r²SCAN run on CdGePt2 in Pmmn finished: volume = 18.4 Å3/atom
r²SCAN run on S5Sr2ZnZr in Cmc2_1 finished: volume = 22.9 Å3/atom
r²SCAN run on FeIr2Rh9 in P4/mmm finished: volume = 13.7 Å3/atom
r2SCAN+U run on CrNd2O6Sc in P2_1/c finished: volume = 12.3 Å3/atom
r²SCAN run on AcAlH6 in R-3m finished: volume = 10.6 Å3/atom
r2SCAN+rVV10 run on CsTlMgBr4 in P21/m finished: volume = 35.1 Å3/atom
r²SCAN run on PdZn in C2/m finished: volume = 14.1 Å3/atom [observed: PdZn (P4/mmm): volume 14.06 Å³/atom (diffraction)]
r²SCAN run on CaPdPtY in F-43m finished: volume = 21.0 Å3/atom